r2SCAN+D3(BJ) gives NbSeSi (No. 129) a volume per atom of 18.2 Å^3/atom.
r²SCAN predicts that GaN2Y (No. 115) (+0.5% uniaxial strain along [100]) has a volume per atom of 14.7 Å^3/atom.
GGA-PBEsol gives Li4Ta3NbO12 (Im-3m) a volume per atom of 12.1 Å^3/atom.
LDA predicts that Br2IK (No. 166) has a volume per atom of 43.6 Å^3/atom.
PET-OMAD-S (machine-learned potential) predicts that GaZr (No. 123) has a volume per atom of 18.1 Å^3/atom. In the lab, GaZr (I41/amd) shows a volume of 19.20 Å³/atom (diffraction).
HSE gives BGa3N3P (No. 156) a volume per atom of 11.6 Å^3/atom.
GGA-PBEsol gives Y2SSe2 (Immm) (-1.5% biaxial strain in the (100) plane) a volume per atom of 26.1 Å^3/atom.
r²SCAN gives AsGaIn5P5 (No. 156) a volume per atom of 25.3 Å^3/atom.
r²SCAN predicts that ordered Mg0.8Zn0.2S0.8Te0.2 (No. 82) has a volume per atom of 23.8 Å^3/atom.
LDA gives Sn3CuO4 (Amm2) a volume per atom of 16.4 Å^3/atom.
MACE-MPA-0 (machine-learned potential) gives CaIn2O6Sn (No. 146) a volume per atom of 13.5 Å^3/atom.
HSE gives Cu2MnSe4Zr (No. 42) a volume per atom of 24.3 Å^3/atom.
sX-LDA predicts that PPtSc (No. 216) has a volume per atom of 17.5 Å^3/atom.
PET-OMat-S (machine-learned potential) gives As2Au2Y (No. 164) a volume per atom of 22.0 Å^3/atom.
PET-OMat-S (machine-learned potential) predicts that Al6YZr (No. 187) has a volume per atom of 18.4 Å^3/atom.
GGA-PBEsol gives ordered Mg0.75Hg0.25Se0.5Te0.5 (No. 156) a volume per atom of 30.0 Å^3/atom.